Computed values

In₂SnMoO₈ (Cmmm, No. 65) / PET-MAD-S 1.6 (machine-learned potential) / cell volume per atom 12.3 Å³/atom
K3NO3 (I4cm), S substituting for O (6-fold site), 1 in 12 / DFT-HSE06 (remark: doubtful) / theoretical largest E_g near the Fermi energy 1.644 eV
Li₂MgCoN₂ (R3m, No. 160) / DFT (LDA) (remark: not the ground state) / net spin moment 0.27 μB/atom
Hf₂GaC (R-3m, No. 166), neutral gallium vacancy, 28-atom cell, chemical potentials of the pure elements / DFT-HSE06 (remark: doubtful: it includes the strain energy of another functional's geometry) / defect formation energy 2.41 eV
TaTiNb₄Ge₄ (P4/m, No. 83) / DFT-PBEsol / theoretical E_g 0.00 eV
Ba₅Mg₄Au₄ (P-1, No. 2), substitutional lead impurity at the magnesium site, 1 in every 8 substituted / rMS-RPBEl / electronic density of states near the Fermi level (within about 0.4 eV) 0.665 states/eV per atom
ramsdellite TiO2 (Pnma), H substituting for O (site 2 of 2), 1 in 16 / rMS-RPBEl / net μ_spin per cell 0.999 μ_B / largest atomic spin magnetic moment 0.392 μ_B
lithium hafnium chloride (R-3, No. 148), 2D form, 2-layer / rVV10 / energy of cleavage 0.24 J/m²
LaLuCu₂O₂Se₂ (P4mm, No. 99), neutral lanthanum vacancy, 32-atom cell, chemical potentials of the pure elements / DFT-PBEsol / defect formation energy 8.14 eV
YCo2Ga2 (I4/mmm) / MACE-MPA-0 (machine-learned potential) / K_0 99 GPa
MgCu₂SiSe₄ (I-42m, No. 121) / DFT-PBEsol / formation energy from the elements -0.52 eV atom⁻¹
Ag₂HgSeI₂ (Cmc2₁, No. 36) / DFT-HSE06 / theoretical E_g 2.24 eV
Nb₂WTiO₈(100) surface (Cmmm, No. 65), 10.2 Å slab / SCAN+rVV10 / work function φ 4.04 eV
NbPd14Zn (P4/mmm), Li substituting for Pd (site 1 of 5), 1 in 28 / MACE-MPA-0 (machine-learned potential) / energy of substitution -1.06 eV
ScTa₂Ru (Immm, No. 71) / r2SCAN+SOC / electronic density of states near the Fermi level (within about 0.2 eV) 0.730 states/eV per atom / mean carrier speed at the Fermi energy 3.762 10⁵ m/s
zirconium diselenide (C2/m, No. 12) / MACE-MPA-0 (machine-learned potential) / G_VRH 28.46 GPa / Young's modulus (Voigt–Reuss–Hill average) 71.99 GPa / ν_H 0.265 / v_L (polycrystal) 3.775 km/s / v_t (polycrystal) 2.135 km/s / Debye temperature from elastic constants 251.9 K
Ta₆Mo, slab model of the (10-11) surface, ~8 Å slab cut parallel to {653} of the cubic parent structure, with Nb occupying the outermost Ta sites / DFT-HSE06 / theoretical E_g 0.00 eV
Au₃Ag₂ (P4/m, No. 83), neutral gold vacancy (next to 6 Ag and 6 Au), 30-atom simulation cell, Au-rich chemical potentials / PET-OMAD-S (machine-learned potential) / defect formation energy 0.96 eV
PtV₂Te₆ (C2/m, No. 12) / HSE06+D3(BJ) / net spin moment 0.42 μB/atom
YbF3, (010) film, about 10 Å thick / DFT-PBEsol (remark: 4f levels left out) / theoretical E_g^dir 6.909 eV
CoPt (P4/nmm, No. 129) / DFT-r2SCAN / electronic density of states near the Fermi level (within about 0.2 eV) 0.873 states/eV per atom / mean carrier speed at the Fermi energy 4.057 10⁵ m/s / spin polarization near E_F -65.26 % / largest atomic spin magnetic moment 2.120 μ_B; vs measured: CoPt (P4/mmm): ordered moment = 1.7 μB (for Co, on a powder)
tetragonal barium tungstate, substitutional bismuth impurity at the tungsten site, 1 in every 4 substituted / DFT-r2SCAN (remark: doubtful) / energy of substitution 9.49 eV
LiScI₄ (C2/m, No. 12), 2D form, 4-layer / TM / electron affinity χ 4.50 eV
TaMoSi₂C₄ (P3m1, No. 156), substitutional antimony impurity at the tantalum site, 1 in every 4 substituted / DFT-PBEsol / electronic density of states near the Fermi level (within about 0.4 eV) 0.344 states/eV per atom